Experimentally, Y5Ge3 (P63/mcm) has a formation enthalpy of -718.4 kJ/mol (298.15 K). PBE predicts that Y5Ge3 (P63/mcm, no. 193) has a heat of formation of -0.8 eV/atom.
r2SCAN+rVV10 predicts that LiLaIn2I6 (R3) has a heat of formation of -1.1 eV/atom.
r2SCAN gives Pt4Se3Br2 (I-4m2) a heat of formation of -0.4 eV/atom.
r2SCAN predicts that Y2NdO3Br3 (P4/nmm, no. 129) has a heat of formation of -3.2 eV/atom.